compound  symmetry  case  theory  remark  result  observed
In3Te2  C2/m, No. 12  -  r2SCAN+SOC  -  DOS within ~0.4 eV of E_F 0.327 states/eV per atom  -
BiIn2Sb3Te2  P1, No. 1  -  HSE06  -  DOS within ~0.4 eV of E_F 0.255 states/eV per atom  -
TiAgGa  Amm2  -  PBEsol  doubtful: the average over energy may be far from the value at the Fermi level itself, and can even change the other way  DOS within ~0.4 eV of E_F 0.765 states/eV per atom  -
ZnPdSc2  Immm, No. 71  -  HSE06  -  DOS within ~0.4 eV of E_F 0.493 states/eV per atom  -
Sn3InLu2O6  C2/m, No. 12  -2% (010) biaxial strain  HSE06  -  DOS within ~0.4 eV of E_F 0.111 states/eV per atom; mean in-plane stress (negative in compression) -4.817 GPa  -
FeS  P4/nmm, No. 129  -  rVV10  -  DOS within ~0.4 eV of E_F 0.718 states/eV per atom  -
CuAu-I-type MnPt  -  +2.25% (110) biaxial strain  HSE06  -  DOS within ~0.4 eV of E_F 0.259 states/eV per atom; frequency of the highest optical mode at Γ in the computed cell 226.4 cm⁻¹; largest single-site spin moment (m_max) 4.432 μB; elastic strain energy 10.74 meV/atom; mean in-plane stress (negative in compression) 4.849 GPa  unstrained MnPt (P4/mmm): ordered moment 4.3 μB (powder, for Mn, 295 K, neutron diffraction)
InWO4  P2_1/c, No. 14  -3.6% strain applied along the [100] axis  HSE06  -  DOS within ~0.4 eV of E_F 0.318 states/eV per atom; elastic strain energy 7.441 meV/atom; uniaxial stress σ (positive in tension) -5.439 GPa  -
Ga5Sb3N6As2  P3m1, No. 156  in the Ga5Al3N6As2 lattice  WC  -  DOS within ~0.4 eV of E_F 0.181 states/eV per atom  -
W2Ti2S7Se  P3m1  -  optB86b-vdW  -  DOS within ~0.4 eV of E_F 0.287 states/eV per atom  -
Cu10NiCo  C2/m, No. 12  -  HSE06  -  DOS within ~0.4 eV of E_F 0.272 states/eV per atom; electron spin polarization in an energy window around E_F -3.52 %; largest single-site spin moment (m_max) 2.018 μB  -
V3Te4  P6_3/m, No. 176  -  r2SCAN+SOC  -  DOS within ~0.4 eV of E_F 0.615 states/eV per atom  -
In2Hf  P4/mmm, No. 123  -  r2SCAN+SOC  -  DOS within ~0.4 eV of E_F 0.632 states/eV per atom  -
HgSn5Se6  C2/m, No. 12  -  PBEsol  -  DOS within ~0.4 eV of E_F 0.290 states/eV per atom; G_Hill 18.17 GPa; Young's modulus (Voigt–Reuss–Hill average) 49.29 GPa; Poisson's ratio (Voigt–Reuss–Hill average) 0.356; v_L (polycrystal) 3.452 km s⁻¹; transverse wave speed c_T in a polycrystalline solid 1.632 km s⁻¹  -
Ga4Mn  Im-3m, No. 229  -1% (001) biaxial strain  r2SCAN  -  DOS within ~0.4 eV of E_F 0.243 states/eV per atom; frequency of the highest optical mode at Γ in the computed cell 349.0 cm⁻¹; largest single-site spin moment (m_max) 1.914 μB; elastic strain energy 1.949 meV/atom; mean in-plane stress (negative in compression) -1.855 GPa  Ga4Mn (Im-3m): ordered moment 0.8 μB (for Mn, at 1.5 K, by neutron powder diffraction, on a polycrystal)
Si2Ge3C  Imm2, No. 44  -  r2SCAN-L  -  DOS within ~0.4 eV of E_F 0.037 states/eV per atom; energy of mixing ΔE_mix (reference states: Si5C and Ge5C, both in space group Imm2) 67.79 meV/atom  -